DFT results

## cubic SnCs$_{2}$Br$_{6}$
r²SCAN results
cell length a: 10.989 angstrom
experiment: a = 10.79 Å (J1_1 (K2PtCl6 type), diffraction)

## Cd$_{2}$SrSb$_{2}$ in P$\bar{3}$m1, #164
BEEF-vdW results
cell length a: 4.842 angstrom
c-axis lattice parameter: 7.954 angstrom
experiment: a = 4.709, c = 7.822 Å (diffraction)

## SnSr$_{2}$Se$_{5}$ in P2$_{1}$2$_{1}$2, #18
HSEsol results
cell length a: 12.001 angstrom
b-axis lattice constant: 16.455 angstrom
c-axis lattice parameter: 8.570 angstrom
experiment: a = 12.028, b = 16.541, c = 8.611 Å (293 K, diffraction, on the paper's own axes)

## α-Ta$_{2}$SrO$_{6}$
BEEF-vdW results
cell length a: 11.176 angstrom
b-axis lattice constant: 7.708 angstrom
c-axis lattice parameter: 5.693 angstrom
experiment: a = 11.013, b = 7.632, c = 5.621 Å (diffraction, on the paper's own axes)

## LuCo3B2 in P6/mmm
RPBE results
cell length a: 4.985 angstrom
c-axis lattice parameter: 3.034 angstrom
experiment: a = 4.959, c = 3.035 Å (diffraction)

## AlB2-type ZrB2 in P6/mmm
r²SCANh results
cell length a: 3.164 angstrom
c-axis lattice parameter: 3.543 angstrom
experiment: a = 3.169, c = 3.531 Å (C32 (AlB2 type))

## CsNO3 in P31
revPBE+D3 results
cell length a: 11.229 angstrom
c-axis lattice parameter: 7.939 angstrom
experiment: a = 10.902, c = 7.74 Å (diffraction)

## ZrSiS in P4/nmm, #129
optB88-vdW results
cell length a: 3.569 angstrom
c-axis lattice parameter: 8.124 angstrom
experiment: a = 3.544 Å (tetragonal)

## spinel LiTi2O4 in Fd-3m
BEEF-vdW results
cell length a: 8.463 angstrom
experiment: a = 8.403 Å (normal spinel, powder x-ray diffraction)

## Cr$_{2}$N in P$\bar{3}$1m, #162
PBE results
cell length a: 4.777 angstrom
c-axis lattice parameter: 4.457 angstrom
experiment: a = 4.818, c = 4.49 Å (hexagonal)

## CaI$_{2}$ in P$\bar{3}$m1, #164
AM05 results
remark: it relaxed far from the starting structure
cell length a: 4.496 angstrom
c-axis lattice parameter: 10.939 angstrom
experiment: a = 4.48, c = 6.96 Å (diffraction)

## SrB$_{6}$ in Pm$\bar{3}$m, #221
HSE06 results
cell length a: 4.182 angstrom
experiment: a = 4.195 Å (CaB6 type)